First-principles data

AgBaKSe4V in I-4 by PET-OMat-S (machine-learned potential) → formation energy from the elements -0.98 eV/atom
LiZn2AlO4 in I-42m by r²SCAN+D3(BJ) → volume per atom 10.8 A^3/atom
defect stannite cadmium indium telluride by r²SCAN+SOC → volume per atom 36.2 A^3/atom [experimental value: CdIn2Te4 (I-4): volume = 34.10 Å³/atom (diffraction)]
kyawthuite (BiO4Sb) in C2/c by MS2 (remark: doubtful: it includes the strain energy of another functional's geometry) → formation energy from the elements -1.52 eV/atom
Ni3Sn in Pm-3m, on the lattice of Ni3Ga by mBEEF → magnetization M 0.03 Bohr magnetons per atom
Hg3Se3TeZn in Cm by PET-OMat-S (machine-learned potential) → bulk elastic modulus 42 GPa
BBaCaFO3 in P-6 by DFT (PBEsol) → C13 47.41 GPa, C33 181.6 GPa, C44 29.33 GPa, Poisson's ratio (Voigt–Reuss–Hill average) 0.322, aggregate compressional wave velocity VP 5.369 km/s, vt (polycrystal) 2.750 km/s
CuRhTi in C2/c, +1.5% equibiaxial strain in (010) by MACE-MPA-0 (machine-learned potential) → strain-induced change in total energy 6.044 meV per atom, mean biaxial stress (tension positive) 4.473 GPa